| Crystal | Space group | System | Theory | Remark | Result | lab value |
|---|---|---|---|---|---|---|
| BaPbBO3Br | P3, #143 | -1.2% (0001) biaxial strain | MACE-MPA-0 (machine-learned potential) | - | mean atomic volume 25 Å³ per atom | - |
| AuSbO4 | C2/c, #15 | - | r2SCAN | - | mean atomic volume 17 Å³ per atom | - |
| SrCaZnBi2 | Cmc2_1, #36 | - | r2SCAN | - | mean atomic volume 31 Å³ per atom | - |
| Mg2Hg5S7 | R3m | - | r2SCAN+rVV10+SOC | - | reciprocal of the direction-averaged inverse hole effective mass 0.314 m0 | - |
| NaBaSF | P4/nmm, #129 | - | DD-PBE0 | - | calculated E_gap 5.3 eV | - |
| NaZnP | P-6m2, #187 | - | PBEsol | - | incompressibility 46 GPa | - |
| La2Pt4Zn3Ag | C222, #21 | - | HSE06 | - | calculated E_gap 0.0 eV | - |
| KMg4P3 | R-3m, #166 | - | PBEsol+D3 | without LO-TO splitting | ω_max(Γ) 405 cm-1 | - |
| BaCaGa4O8 | Imm2 | - | PBEsol | - | static dielectric constant κ 13 | - |
| Nb5Mo | P4/mmm | - | r2SCAN | - | ρ0λ along c 7.057 10⁻¹⁶ Ω m² | - |
| Ta5Pb | Cmmm, #65 | - | rVV10 | - | calculated E_gap 0.0 eV | - |
| Zr2RuHg | P4/mmm, #123 | - | MN12-SX | - | DOS within ~0.2 eV of EF 0.439 states/eV per atom; average electron speed at the Fermi level 4.307 10⁵ m/s | - |
| BaVN3 | Cmcm, #63 | 4 GPa | PBEsol | without LO-TO splitting | ω_max(Γ) 1227 cm-1 | - |
| zinc(II) selenide | R3m, #160 | +2% (0001) biaxial strain | PBEsol | without LO-TO splitting | ω_max(Γ) 230 cm-1 | unstrained ZnSe (zincblende, F-43m): highest zone-centre phonon 207 cm⁻¹ (Raman scattering) |
| Ti3Ag | Pm-3n, #223 | - | HSE06 | - | mean atomic volume 17 Å³ per atom | Ti3Ag (P4/mmm): volume 17.31 Å³/atom (diffraction) |
| BiAuOSe | Cmme, #67 | constrained to the YAuOSe lattice | rev-vdW-DF2 | - | DOS within ~0.2 eV of EF 0.030 states/eV per atom | - |